TiCuAl [#156] / PET-OMAD-S (machine-learned potential) / bulk modulus 111 GPa
C [Fd-3m], at 3 GPa / PET-OMAD-S (machine-learned potential) / bulk modulus 436 GPa; vs experiment: C (diamond, Fd-3m) at ambient pressure: bulk modulus = 443 GPa
Mg3HgSe4 [#215] / PBEsol / bulk modulus 48 GPa
PdIn [#221] / PBEsol / bulk modulus 138 GPa
InAlP2 [#156] / PBEsol / bulk modulus 76 GPa
CsCl-type LaIn / PBEsol / bulk modulus 54 GPa
L12 NbIr3 / PBEsol / bulk modulus 347 GPa
CaMgS2 [#123] / PET-OMAD-S (machine-learned potential) / bulk modulus 67 GPa
K4H3I [Pm-3m] / AM05 / bulk modulus 12 GPa
CdZnO2 [#156] / PBEsol / bulk modulus 116 GPa
ScAl2N3 [#156], +3% strain applied along the [0001] axis / PBEsol / bulk modulus 162 GPa
HfZrN2 [P-6m2] / PBEsol / bulk modulus 272 GPa
zinc-blende boron antimonide / PET-OMAD-S (machine-learned potential) / bulk modulus 99 GPa
BeZnS2 [#115], +0.5% strain applied along the [100] axis / PBEsol / bulk modulus 87 GPa
hexagonal vanadium disilicide / PET-OMAD-S (machine-learned potential) / bulk modulus 176 GPa; vs experiment: bulk modulus = 167.2 GPa (single crystal, Hill average of measured single-crystal elastic constants)
Mg4Rh3Au [#229] / LDA / bulk modulus 132 GPa
antifluorite Li2S [Fm-3m] / PET-OMAD-S (machine-learned potential) / bulk modulus 38 GPa; vs experiment: bulk modulus = 41 GPa
TaMo2 [#139] / PET-OMAD-S (machine-learned potential) / bulk modulus 235 GPa
tantalum monophosphide [#43] / PBEsol / bulk modulus 220 GPa; vs experiment: TaP (I41md): bulk modulus = 225 GPa (synchrotron XRD in a diamond anvil cell)
SrMg2As2 [#164] / PBEsol / bulk modulus 51 GPa
bct Sn [I4/mmm] / RPBE / bulk modulus 35 GPa; vs experiment: bulk modulus = 56.65 GPa (body-centered tetragonal, high-pressure phase, extrapolated to zero pressure, diamond anvil XRD)
KNaF2 [P4/mmm] / PBEsol / bulk modulus 39 GPa
AuAlGa [R-3m], 2 + 2 superlattice / r²SCAN / bulk modulus 108 GPa
TaNbC2 [P4/nmm], 2 + 2 superlattice / MACE-MPA-0 (machine-learned potential) / bulk modulus 355 GPa